Simulation summary

In the lab, ZrN (Fm-3m) shows a bulk modulus of 216 GPa (single crystal, from measured single-crystal elastic constants). DFT-PBEsol predicts that rock-salt ZrN in No. 225 has a bulk modulus B_0 of 270 GPa.
DFT-PBEsol predicts that HfMg₂B₆ in No. 166 has a bulk modulus B_0 of 188 GPa.
DFT-PBEsol predicts that InBPSb in P3m1 has a bulk modulus B_0 of 77 GPa.
PET-OMAD-S (machine-learned potential) gives TaW₂Nb in No. 216 a bulk modulus B_0 of 226 GPa.
PET-OMat-S (machine-learned potential) gives LiBPbO₄ in No. 82 a bulk modulus B_0 of 71 GPa.
MACE-MPA-0 (machine-learned potential) gives NbWCo₆ in No. 187 a bulk modulus B_0 of 249 GPa.
DFT-PBEsol predicts that CdHgS2 in P-4m2 has a bulk modulus B_0 of 61 GPa.
Experiment gives TiN (Fm-3m) a bulk modulus of 325 GPa (cubic). GFN1-xTB (tight binding) gives osbornite (TiN) a bulk modulus B_0 of 236 GPa.
DFT-PBEsol predicts that LiNi3H4 in Pm-3m has a bulk modulus B_0 of 173 GPa.
DFT (r2SCAN) predicts that Ta₂Nb₃ in No. 166 has a bulk modulus B_0 of 187 GPa.
DFT-PBEsol predicts that ScAlN₂ in No. 156 ((0001)-plane biaxial strain: +0.8%) has a bulk modulus B_0 of 154 GPa.
PET-OMAD-S (machine-learned potential) gives NbRu₂Al in No. 225 (external pressure of 12 GPa) a bulk modulus B_0 of 283 GPa.
DFT-PBEsol predicts that CoPtNiAl3 in P4mm has a bulk modulus B_0 of 190 GPa.
DFT-PBE predicts that B₃N₂P in No. 119 has a bulk modulus B_0 of 262 GPa.
DFT-PBE predicts that Sr₂TeSe in No. 123 has a bulk modulus B_0 of 36 GPa.
DFT-PBEsol predicts that NbMo₃ in No. 123 has a bulk modulus B_0 of 257 GPa.
In experiments on unstrained MgO (periclase, Fm-3m), the bulk modulus is 162.2 GPa. DFT-PBEsol gives periclase (MgO) (under +4.5% shear between [001] and [110]) a bulk modulus B_0 of 158 GPa.
In experiments on PbF2 (Fm-3m), the bulk modulus is 64 GPa (neutron diffraction under pressure). PET-OMAD-S (machine-learned potential) predicts that beta-PbF₂ (external pressure of 15 GPa) has a bulk modulus B_0 of 141 GPa.
DFT-PBEsol predicts that HfTi2B6 in R-3m has a bulk modulus B_0 of 263 GPa.
In experiments on KCl (Fm-3m), the bulk modulus is 17.5 GPa (rocksalt, 298 K, isothermal, from compiled compressibilities). PBE+D3(BJ) predicts that rock-salt KCl has a bulk modulus B_0 of 19 GPa.
PET-OMat-S (machine-learned potential) gives HfVCSi in P4/mmm a bulk modulus B_0 of 146 GPa.
MACE-MPA-0 (machine-learned potential) predicts that WGeSi in No. 107 has a bulk modulus B_0 of 214 GPa.
In the lab, GeO2 (argutite, P42/mnm) shows a bulk modulus of 258 GPa (isothermal). PET-OMAD-S (machine-learned potential) gives beta-cristobalite-type GeO₂ in No. 122 a bulk modulus B_0 of 26 GPa.
SevenNet-l3i5 (machine-learned potential) predicts that W3Nb2 in R-3m has a bulk modulus B_0 of 247 GPa.